Simulation summary

compound; symmetry; system; method; remark; result; experimental value
post-perovskite calcium ruthenium trioxide; -; -; SevenNet-0 (machine-learned potential); without LO-TO splitting; highest zone-center phonon 527 cm-1; -
CdHgS2; P3m1; -; PBEsol; -; bulk modulus 61 GPa; -
InAlSe₃; Cm, no. 8; -; SCAN; -; hole mass (harmonic mean over directions) 0.809 m_e; -
KLaTe₂; R3̄m, no. 166; -; revPBE; -; volume 41 Å³/atom; volume = 38.36 Å³/atom (diffraction)
BaSrSb₄O₁₂; P2/m, no. 10; under biaxial strain of -0.75% in the (001) plane; PBE; -; volume 16 Å³/atom; -
Ga₂B₃N₃P₂; Cm, no. 8; at p = 10 GPa; PBEsol; -; calculated band gap 0.9 eV; -
klockmannite cupric selenide; -; under biaxial strain of +1.5% in the (0001) plane; MACE-MPA-0 (machine-learned potential); -; volume 21 Å³/atom; unstrained CuSe (P63/mmc): volume = 19.31 Å³/atom (diffraction)
HfZr₂TiSi₄; Pmm2, no. 25; at p = 12 GPa; r2SCAN+rVV10; -; density of states within about 0.2 eV of the Fermi level 0.425 states/eV per atom; -
GeSi₂; I4̄m2, no. 119; -; PBE; -; volume 21 Å³/atom; -
HfSiC₂; P3m1, no. 156; -; PET-OMat-S (machine-learned potential); -; "shear modulus (Hill average) 54.48 GPa; Young's modulus (Hill average) 146.4 GPa; elastic constant C11 258.1 GPa; elastic constant C12 88.03 GPa; elastic constant C13 117.5 GPa; elastic constant C33 249.0 GPa"; -
TaVMo₂Se₈; P6̄m2, no. 187; -; PBE+D3(BJ); -; "density of states within about 0.4 eV of the Fermi level 0.325 states/eV per atom; spin polarisation near the Fermi level -12.89 %; largest spin moment on one atom 0.834 μB"; -
MgZnO₂; P3m1, no. 156; uniaxial strain ε = +1.5% along [112̄0]; PBEsol; -; mean transverse strain -0.570 %; -
MgZnSe₂; P3m1, no. 156; -; PBE; -; volume 25 Å³/atom; -
CdMnSe₂; Cm, no. 8; uniaxial strain ε = +2.25% along [001]; PBEsol; doubtful; hole mass (harmonic mean over directions) 0.656 m_e; -
TlMnSnF₇; Cmcm, no. 63; -; PBE+U; -; formation energy -2.7 eV/atom; -
TiCoCu₂; P4mm, no. 99; -; PBEsol; without LO-TO splitting; highest zone-center phonon 294 cm-1; -